Calculated properties

DFT-LDA predicts that Nb$_{5}$Ru (Cmmm) (remark: doubtful: it includes the strain energy of another functional's geometry) has an E$_{f}$ of -0.1 eV per atom.

PET-OMat-S (machine-learned potential) gives Ni3GeTe4 (I-42m) an average volume per atom of 25 Å³ per atom.

r2SCAN meta-GGA gives LaAu$_{2}$GaO$_{4}$ (C2/m) an average volume per atom of 16 Å³ per atom.

r2SCAN meta-GGA gives ordered Ge$_{2.5}$Si$_{0.5}$C$_{2}$ (Imm2) (at 9 GPa) a crystallographic density D$_{x}$ of 5.623 g/cc, a mean nearest-neighbour distance of 1.942 Å, a shortest Ge nearest-neighbour distance of 1.888 Å, a maximum first-shell bond length around germanium of 2.895 Å and a relative volume change of -6.402 %.

r2SCAN meta-GGA gives Sr8SnPbO12 (R-3) (+2% uniaxial strain along [11-20]) an energy at which optical absorption first reaches 10 per micrometre of 3.518 eV, a 589 nm reflectivity of 11.72 %, an optical constant n at 589 nm of 2.041, an extinction coefficient at 589 nm of 0.000, an optical constant n at 193 nm of 2.042 and an extinction coefficient at 193 nm of 0.914.

BLYP predicts that RbLiPbF$_{6}$ (P312) has an average volume per atom of 19 Å³ per atom.

DFT (PBEsol) predicts that ordered Sn$_{0.2}$Ge$_{0.2}$Si$_{0.6}$ (C2/m) has an E$_{f}$ of 0.1 eV per atom.

r²SCAN+rVV10 gives ScPd$_{2}$Ga$_{4}$ (R$\bar{3}$m) a mean density of states in a window of roughly ±0.2 eV centred on E$_{F}$ of 0.313 states/eV per atom.

r2SCAN meta-GGA predicts that Mn2Fe3Pt2Ni (Pmm2) (at 9 GPa) (remark: not the ground state) has an average volume per atom of 13 Å³ per atom.

r2SCAN meta-GGA predicts that CoNb$_{2}$O$_{6}$ (C2/m) has an E$_{f}$ of -2.5 eV per atom.

SevenNet-0+D3(BJ) (machine-learned potential) gives ScAl$_{3}$S$_{4}$F$_{4}$ (P3m1) an average volume per atom of 21 Å³ per atom.

SevenNet-0 (machine-learned potential) gives Ba3HfZr2Sb6 (C2/m) an incompressibility of 50 GPa.

DFT (PBEsol) predicts that Rh$_{2}$NiCuAl$_{4}$ (Amm2) (on the lattice of Co2NiCuAl4) has an incompressibility of 257 GPa.

DFT-LDA gives L10 NiFe (+1.12% shear strain between [100] and [001]) a net spin moment of 1.5 Bohr magnetons per atom. Experimentally, unstrained NiFe (alloy, Fm-3m) has a saturation moment per atom of 1.64 μB (magnetic induction).

r²SCAN+rVV10 predicts that MgCd2ZnO4 (Pmm2) (remark: doubtful: it includes the strain energy of another functional's geometry) has an E$_{f}$ of -1.4 eV per atom.

r2SCAN meta-GGA gives BaP$_{2}$O$_{6}$ (C2/c) an average distance from the P site to its first coordination shell of 1.653 Å.

WC gives Sn$_{8}$GePb$_{7}$ (P$\bar{4}$) (-2.4% biaxial strain in the (110) plane) a calculated electronic band gap of 0.0 eV.

DFT-LDA gives rhombohedral graphite (C) (R-3m) (+0.5% uniaxial strain along [11-20]) a strain-induced change in total energy of 0.354 meV per atom and a uniaxial stress (tension positive) of 5.357 GPa.

r2SCAN meta-GGA gives MnOs$_{4}$Co$_{2}$Pd (I4/mmm) (remark: doubtful: it relaxed to a cell whose proportions differ from the given one's by over 8%) a mean density of states in a window of roughly ±0.2 eV centred on E$_{F}$ of 0.726 states/eV per atom, a spin polarisation of the electronic states near the Fermi level of -5.05 % and a maximum atom-resolved spin moment of 3.382 μB.

DFT-LDA predicts that SnMgSeTe (P6$_{3}$mc) has a hole conductivity effective mass (directional harmonic mean) of 0.486 m_e.

r2SCAN meta-GGA gives BaSc2Te4O12 (P-1) (-3.6% uniaxial strain along [100]) a median optical transition energy of 7.782 eV, a strain-induced change in total energy of 4.936 meV per atom and a uniaxial stress (tension positive) of -2.310 GPa.

HSE06 hybrid DFT gives Chevrel-phase Mo$_{3}$Te$_{4}$ (-1% uniaxial strain along [0001]) an average volume per atom of 26 Å³ per atom. Experimentally, unstrained Mo3Te4 (R-3) has a volume of 24.94 Å³/atom (293 K, diffraction).

DFT (PBEsol) gives AgZnTaO$_{4}$ (I$\bar{4}$) an average volume per atom of 16 Å³ per atom.

rev-vdW-DF2 predicts that WSeTe (P-1) (P-1 order) has an average volume per atom of 24 Å³ per atom.